| Formula | Space group | System | Theory | Remark | Highest optical phonon frequency at Γ [cm^-1] | experiment |
|---|---|---|---|---|---|---|
| Re3Cr3Pt2 | Amm2 | - | PET-OMat-S (machine-learned potential) | without LO-TO splitting | 255 | - |
| HfVZr2S8 | #12 | - | MACE-MPA-0 (machine-learned potential) | without LO-TO splitting | 317 | - |
| aluminum(III) oxide (Al2O3) | #148 | +2% strain along [0001], no Poisson relaxation | PBE+D3(BJ) | without LO-TO splitting | 713 | unstrained Al2O3 (corundum, R-3c): highest zone-centre phonon = 751 cm⁻¹ (ceramic, Raman backscattering) |
| InGa5P5As | #156 | - | GGA-PBE | without LO-TO splitting | 368 | - |
| wurtzite SiGe | P63mc | +2.4% uniaxial strain along [11-20] | GGA-PBEsol | without LO-TO splitting | 402 | Si0.5Ge0.5 (diamond-type random alloy, Fd-3m): highest zone-centre phonon = 490 cm⁻¹ (film, 300 K, Raman scattering) |
| Ge2SSe | #166 | - | PET-OMat-S (machine-learned potential) | without LO-TO splitting | 178 | - |
| rock-salt columbium carbide | #225 | - | GGA-PBEsol | without LO-TO splitting | 543 | zone-centre TO phonon = 17 THz, or 567 cm⁻¹ (zone-centre optical mode, TO and LO not distinguished) |
| stishovite (SiO2) | P42/mnm | +1.2% uniaxial strain along [110] | r²SCAN | without LO-TO splitting | 946 | unstrained SiO2 (rutile (stishovite), P42/mnm): highest zone-centre phonon = 967 cm⁻¹ (Raman scattering) |
| BeZnSeTe | #156 | - | PET-OMat-S (machine-learned potential) | without LO-TO splitting | 495 | - |
| titanium monosilicide (TiSi) | #65 | +2% strain along [100], no Poisson relaxation | GGA-PBE | without LO-TO splitting | 340 | - |
| Mg2SnSiO6 | #8 | - | rigid-ion Morse (force field) | doubtful: it relaxed to a cell whose proportions differ from the given one's by over 8%; without LO-TO splitting | 862 | - |
| FeP | F-43m | - | LDA | without LO-TO splitting | 473 | - |